| crystal | space group | case | theory | remark | result | experimental value |
|---|---|---|---|---|---|---|
| PbZrS3 | #62 | - | DFT-r2SCAN | doubtful: it includes the strain energy of another functional's geometry | formation energy -1.35 eV atom⁻¹ | - |
| SrAgAu4 | #65 | - | DFT-PBEsol | - | formation energy -0.41 eV atom⁻¹ | - |
| IrPd3 | #11 | - | MACE-MPA-0 (machine-learned potential) | - | lowest zone-centre optic mode frequency (negative when imaginary) 90.93 1/cm | - |
| W2S3Se | #164 | - | PBE+D3(BJ) | - | a-axis lattice constant 3.184 Å; lattice constant c 24.62 Å | - |
| BaSr3Pb4 | #8 | - | DFT-PBE | - | formation energy -0.56 eV atom⁻¹ | - |
| B2 LiAg | - | - | PET-OMAD-S (machine-learned potential) | doubtful: the cell and its end members may not have kept one structure | ΔE_mix vs. Im-3m Li and Im-3m Ag -200.1 meV per atom | - |
| rock-salt PbSe | Fm-3m | (110) surface, 10.7 Å film | DFT-r2SCAN | - | VBM depth below vacuum 4.47 eV | - |
| HfTiSi4 | #13 | (001) facet, thickness t = 8.4 Å | DFT-PBEsol | - | surface energy 2.38 J/m² | - |
| AlWRu | #156 | neutral Al vacancy, 27-atom supercell | DFT-PBE | - | DOS near EF (about ±0.4 eV) 0.608 states/eV per atom | - |
| AgAl | #156 | - | rev-vdW-DF2 | - | DOS near EF (about ±0.4 eV) 0.324 states/eV per atom | - |
| GaAl3B2P6 | #8 | - | PBE+D3(BJ)+SOC | doubtful: it includes the strain energy of another functional's geometry | formation energy -0.34 eV atom⁻¹ | - |
| NiS | #131 | neutral Ni vacancy, 32-atom supercell | DFT-PBEsol | - | avg. 1NN radial relaxation around the defect (+ outward, − inward) 0.020 Å; largest displacement of a host atom 0.162 Å | - |
| Sn2SSe | R-3m | (11-20) surface, 8.3 Å film | PET-OMAD-S (machine-learned potential) | - | surface energy 0.27 J/m² | - |
| rock-salt SrSe | - | (110) facet, thickness t = 11.0 Å | DFT-PBEsol | - | surface energy 0.80 J/m² | - |
| HfNF | #216 | - | PET-OMAD-S (machine-learned potential) | - | cell volume per atom 11.2 Å^3/atom | - |
| YSc2AlN4 | #8 | (010) facet, thickness t = 6.3 Å | revPBE | - | calculated minimum direct energy gap 1.811 eV | - |
| TaMnFe4 | P63mc | - | MACE-MPA-0 (machine-learned potential) | - | formation energy -0.11 eV atom⁻¹ | - |
| Ti2Pt2AlAs | #31 | - | PET-OMAD-S (machine-learned potential) | - | formation energy -0.81 eV atom⁻¹ | - |
| FeNiS4 | #10 | - | optB88-vdW | doubtful: it includes the strain energy of another functional's geometry | formation energy -0.57 eV atom⁻¹ | - |
| Ga4AlP5 | R3m | (11-20) surface, 3.9 Å film | DFT-PBEsol | - | average nearest-neighbor distance 2.285 Å; slab thickness d between the centres of the outermost atoms 2.364 Å; shortest interatomic distance d_min 2.281 Å | - |
| h-GaTe | - | sheet, 4-layer stack | PBE+D3(BJ) | - | VBM depth below vacuum 4.61 eV | GaTe (C2/m): ionisation energy 4.95 eV |
| scheelite-type RbTcO4 | #88 | - | DFT-PBE | - | cell volume per atom 19.9 Å^3/atom | volume 18.70 Å³/atom (diffraction) |
| thiospinel ZnCo2S4 | - | neutral S vacancy, 28-atom cell, chemical potentials of the pure elements | DFT-PBEsol | - | formation energy E_f 2.45 eV | - |
| Ta3Nb5 | #47 | - | DFT-PBEsol | - | DOS near EF (about ±0.4 eV) 1.376 states/eV per atom | - |
| A-type Y2O3 | - | (0001) facet, thickness t = 11.8 Å | DFT-PBE | - | EA 2.22 eV | Y2O3 (Ia-3): electron affinity 1.84 eV |
| W3S4Se2 | #8 | sheet, 2-layer stack | DFT (LDA) | doubtful | VBM depth below vacuum 4.96 eV | - |
| Bi2Sb2Se3Te3 | - | neutral Se-on-Sb antisite (3-fold site) in a sheet, 20-atom supercell | DFT-PBEsol | - | geometric thickness (center to center of the outermost atoms) 7.609 Å; avg. 1NN radial relaxation around the defect (+ outward, − inward) 0.133 Å; largest displacement of a host atom 0.797 Å | - |
| inverse spinel Mg2TiO4 | #74 | neutral Mg-on-Ti antisite, 28-atom supercell | DFT-PBE | - | avg. 1NN radial relaxation around the defect (+ outward, − inward) 0.093 Å; largest displacement of a host atom 0.118 Å | - |
| Cs2MnHF5 | #107 | - | DFT-PBEsol | doubtful | hole effective mass (harmonic mean over directions) 7.383 m₀; largest local magnetic moment (spin contribution) 2.212 Bohr magnetons | - |
| wurtzite LiI | - | (10-10) facet, thickness t = 15.8 Å | DFT-HSE06 | - | calculated energy band gap 5.35 eV | LiI (P63mc): optical gap 6.12 eV (film, exciton spectrum) |
| SiGe | #1 | As substituting for Ge (site 6 of 6), on 1 of 24 sublattice sites | DFT-PBEsol | doubtful: it includes the strain energy of another functional's geometry | substitutional energy 0.39 eV | - |
| SrMg | #221 | (110) facet, thickness t = 17.8 Å | PET-OMAD-S (machine-learned potential) | - | surface energy 0.40 J/m² | - |